DFT results

Calculations on a neutral Cl monovacancy (V_Cl) in K2SCl6 in No. 225 (36-atom cell) with DFT-HSE06 yield a calculated widest gap near the Fermi level of 1.927 eV, a calculated gap between filled and empty levels of 1.927 eV, a net spin moment of the cell of 1 μB and a largest spin moment on one atom of 0.371 μB.
With DFT-HSE06, we obtain for Cl substituting for S (Cl_S) in Ag2In2STe3 in No. 5 (1 in 4) a calculated widest gap near the Fermi level of 0.902 eV and a calculated gap between filled and empty levels of 0.000 eV.
With DD-PBE0, we obtain for cubic BaZrO3 in Pm-3m a calculated widest gap near the Fermi level of 5.193 eV and a calculated gap between filled and empty levels of 5.193 eV. Experiment gives it a band gap of 5.0 eV (perovskite, powder, optical spectroscopy).
With revPBE0, we obtain for S substituting for O (S_O) (site 7 of 9) in YLuO3 in No. 8 (1 in 18) a calculated widest gap near the Fermi level of 5.800 eV and a calculated gap between filled and empty levels of 5.800 eV.
With DFT-PBEsol, we obtain for Na2CaSnBr6 in R3 a calculated widest gap near the Fermi level of 3.331 eV and a calculated gap between filled and empty levels of 3.331 eV.
With DFT-HSE06, we obtain for Au substituting for Cd (Au_Cd) (site 5 of 5) in Cd5ZnSe5Te in No. 25 (1 in 10) a calculated widest gap near the Fermi level of 1.015 eV and a calculated gap between filled and empty levels of 0.000 eV.
With DFT-HSE06, we obtain for Tl5HgNb2S8 in No. 5 (close pair) a calculated widest gap near the Fermi level of 1.980 eV and a calculated gap between filled and empty levels of 1.980 eV.
Calculations on neutral He in an interstitial position (He_i) in Sr2Bi2O2Te3 in No. 12 (27-atom cell) with DFT-PBEsol yield a calculated widest gap near the Fermi level of 0.696 eV and a calculated gap between filled and empty levels of 0.696 eV.
With PBEsol+D3, we obtain for a neutral N monovacancy (V_N) (site 7 of 8) in InGa4Al3N8 in No. 156 (48-atom cell) a calculated widest gap near the Fermi level of 2.148 eV and a calculated gap between filled and empty levels of 0.000 eV.
Calculations on Cl substituting for S (site 2 of 3) in Cd3HgS3Te in Pmm2 (8.33% Cl) with DFT-r2SCAN yield a calculated widest gap near the Fermi level of 0.499 eV and a calculated gap between filled and empty levels of 0.000 eV.
Calculations on Sn substituting for Si (Sn_Si) (site 5 of 5) in Si5C7 in No. 6 (1 in 20) with DFT-HSE06 yield a calculated widest gap near the Fermi level of 1.372 eV and a calculated gap between filled and empty levels of 1.372 eV.
Calculations on Te substituting for S (Te_S) (site 1 of 3) in Hf5S3Se7 in No. 156 (1 in 9) with BEEF-vdW yield a calculated widest gap near the Fermi level of 0.516 eV and a calculated gap between filled and empty levels of 0.516 eV.
Calculations on Y substituting for Sc (Y_Sc) (site 1 of 2) in Sc3InO6 in No. 148 (1 in 12) with PBE0 yield a calculated widest gap near the Fermi level of 6.694 eV and a calculated gap between filled and empty levels of 6.694 eV.
Calculations on Pt substituting for Au (Pt_Au) (site 1 of 3) in ScAu3O6 in No. 2 (1 in 9) with B3LYP (remark: doubtful) yield a calculated widest gap near the Fermi level of 1.771 eV.
Calculations on CsKCl2F2 in I4mm with DFT-HSE06 yield a calculated widest gap near the Fermi level of 4.687 eV and a calculated gap between filled and empty levels of 4.687 eV.
With DFT-r2SCAN, we obtain for B substituting for Ga (B_Ga) (site 2 of 7) in Ga7AlP8 in No. 8 (14.3% B) a calculated widest gap near the Fermi level of 0.746 eV and a calculated gap between filled and empty levels of 0.746 eV.